Computed values

Task: estimate the HSE06 result for YZnAsO (R-3m).
Answer: minimum direct CB1–CB2 splitting near the CBM (HSE06, up to 5 eV) 0.69 eV and limited electron density-of-states effective mass (HSE06) 0.38 m0

Q: What does r²SCAN give for Ba3Be4Si4B4O21 (P21)?
A: The static dielectric constant is 9.1.

Task: estimate the r²SCAN result for lanthanum oxytelluride (La2O2Te) (P-3m1).
Answer: volume 22.7 Å³/atom
As measured, La2O2Te (I4/mmm) has a volume of 22.13 Å³/atom (diffraction).

Task: estimate the r²SCAN+rVV10 result for GeBrCl2 (P4/mmm).
Answer: magnetic moment 0.00 Bohr magnetons per atom

Q: What does r²SCAN give for NdMn2Ge2 (I4/mmm)?
A: The shear modulus is 56 GPa and the Young's modulus E is 136 GPa.

Q: What does Boltzmann equation in PET-MAD, on a structure that the potential relaxed and DFT didn't give for CsBaAsSe4 (Pnma) (temperature: 300)?
A: The off-diagonal fraction κOD/κL at room temperature (phonon Boltzmann transport, MLFF) is 36.25 %, the 4ph share of the total scattering rate of heat-carrying phonons at room temperature (phonon BTE with an ML potential) is 17.3 %, the thermal-conductivity-weighted median phonon mean free path at room temperature from the BTE with a machine-learning interatomic potential is 4.3 nm, the lattice thermal conductivity κa at room temperature (Boltzmann transport, ML potential) is 0.26 W/mK, the lattice thermal conductivity κb at room temperature from BTE calculations with an ML potential is 0.51 W/mK and the κL along c at room temperature (MLIP-BTE) is 0.25 W/mK.

Q: What does AMSET without the carriers' screening of phonons (r²SCAN's bands fitted to HSE06's, with spin-orbit coupling) give for AgAuAs2Te2 (P-1)?
A: The AMSET thermopower at 600 K for 10¹⁹ cm⁻³ hole doping is 396 μV K⁻¹.

Q: What does r²SCAN give for Na5Cd12In12 (I-43m)?
A: The width of the photon-energy interval showing hyperbolic behaviour is 0.00 eV, the C* (CIE L*C*h) is 0.0, the L* colour parameter is 92, the a* value is 0.00, the CIE b* is 0.0 and the lowest principal plasma energy is 3.51 eV.

Q: What does r²SCAN+rVV10 give for Mg3TeSe2 (P63/mmc)?
A: The incompressibility is 61 GPa.

Q: What does r²SCAN give for hafnium lead carbide (Hf2PbC) (R-3m)?
A: The incompressibility is 130 GPa.

Task: estimate the r²SCAN+rVV10 result for LiAgIn2Te4 (I-4).
Answer: magnetic moment 0.00 Bohr magnetons per atom

Task: estimate the r²SCAN result for Ag2Au (Immm).
Answer: rms electron velocity at the Fermi level 13.59 10⁵ m/s, a-axis plasma energy ħω_p 8.30 eV, b-axis plasma frequency 7.98 eV and plasma frequency ωp along c 8.40 eV

Task: estimate the r²SCAN result for Ti4B2C2O (P-3m1).
Answer: lowest principal value of ρe-ph at room temperature from the r2SCAN functional 10.79 uOhm cm, resistivity anisotropy ρ_max/ρ_min (r2SCAN) 3.86, electron-phonon resistivity at 77 K in the Ziman approximation 0.54 uOhm cm, phonon-limited (1/ρ)(dρ/dT) at room temperature from r2SCAN 0.504 % per K, Drude relaxation time at room temperature (r2SCAN) 23.7 fs and intraband plasma energy at the r2SCAN level 3.79 eV

Task: estimate the r²SCAN result for SrSn3 (R-3m).
Answer: volume 29.7 Å³/atom

Q: What does r²SCAN+U give for alpha1-chromium(II) diphosphate (C2/c)?
A: The calculated E_gap is 2.22 eV.

Q: What does r²SCAN give for Lu2Ir5InB2 (Cmmm)?
A: The crystal density is 16.18 g/cm³, the E_hull (compound itself excluded from the hull) is 200 meV atom⁻¹, the E_coh is 6.51 eV atom⁻¹ and the D(EF) is 0.17 per eV per atom.

Task: estimate the DD-RSH-CAM with spin-orbit coupling result for Rb3Ca2VMo2O12 (C2).
Answer: offset of the lowest direct gap above the band gap calculated with DD-RSH-CAM 0.00 eV

Q: What does r²SCANh give for BaMgZnP2 (P3m1)?
A: The calculated E_gap is 1.68 eV.

Task: estimate the HSE06 result for Sr3Ca2YAlSn5O18 (P3).
Answer: magnetic moment 0.00 Bohr magnetons per atom

Q: What does r²SCAN give for Mg3GeSb4(BF4)4F18 (R3)?
A: The high-frequency dielectric constant ε∞ (r2SCAN) is 2.22.

Task: estimate the r²SCAN result for the (100) orthorhombic cadmium diphosphide surface.
Answer: ionisation energy 4.81 eV

Task: estimate the r²SCAN+rVV10 result for InAl2BiSb2 (P-4m2).
Answer: incompressibility 50 GPa

Q: What does HSE06 give for GaAl3O6 (Ia-3)?
A: The ΔHf is -2.80 eV atom⁻¹.

Q: What does r²SCAN give for Zr2TiO6 (Pbcn)?
A: The static dielectric constant is 43.0.